Simulation summary

| Formula | Space group | System | Functional | Volume [Å³ per atom] | experiment |
|---|---|---|---|---|---|
| CaMg2S3 | C2/m | - | PET-OMAD-S (machine-learned potential) | 19.0 | - |
| LiVPt2 | P4/mmm | - | TM | 13.2 | - |
| W2Cr3N5 | P-6m2 | - | PBEsol | 8.9 | - |
| Ga3Al5N7Sb | P3m1 | - | PET-MAD-S 1.6 (machine-learned potential) | 12.7 | - |
| LiCdBN2 | I-4m2 | - | r2SCAN+rVV10 | 14.7 | - |
| Sn7S5Se2 | R-3m | - | r²SCAN | 25.3 | - |
| TiNbRu2Co2 | Imm2 | +0.75% equibiaxial strain in (010) | MACE-MPA-0 (machine-learned potential) | 14.1 | - |
| MgTi2TaO6 | R3 | - | r²SCAN | 10.6 | - |
| VPd2 | Immm | - | PET-MAD-S 1.6 (machine-learned potential) | 14.1 | volume = 14.18 Å³/atom (diffraction) |
| HfTi3Se8 | C2/m | at 0.5 GPa | PBEsol | 21.4 | - |
| CoAgAl2 | Fm-3m | at 7.5 GPa | EAM (force field) | 13.9 | - |
| VGe | P2_13 | - | r2SCAN+SOC | 14.2 | - |
| ordered Zr0.5Ti0.5Se2 | P2/m | -2% uniaxial deformation along [010] | LDA | 21.3 | unstrained Zr0.5Ti0.5Se2 (P2/m): volume = 23.13 Å³/atom (diffraction) |
| NbMoSi3C5 | R3m | - | PBEsol | 11.5 | - |
| Cu6SnMoS8 | F-43m | under 8 GPa | PET-OMat-S+D3(BJ) (machine-learned potential) | 17.2 | - |
| C6N6O3 | P21 | - | rVV10 | 12.7 | - |
| Sn5Ge10C | P3m1 | - | MACE-MPA-0 (machine-learned potential) | 25.6 | - |
| HfNi3Si4 | Pm | -3% biaxial strain in the (010) plane | PBEsol | 13.1 | - |
| C4N5O3 | P-1 | under 4.5 GPa | rVV10 | 9.9 | - |
| ordered Si1.5Ge0.5C | C222 | - | PET-OMAD-S (machine-learned potential) | 13.3 | - |
| D024 ZrPd3 | - | - | MACE-MPA-0 (machine-learned potential) | 16.4 | volume = 15.74 Å³/atom (diffraction) |
| Hf2CrMn | Fm-3m | - | r²SCAN | 16.7 | - |
| YNi4Cd | F-43m | -0.5% equibiaxial strain in (001) | r²SCAN | 14.0 | - |
| Sr2NiReO6 | I4/m | - | r²SCAN | 12.2 | volume = 12.17 Å³/atom (diffraction) |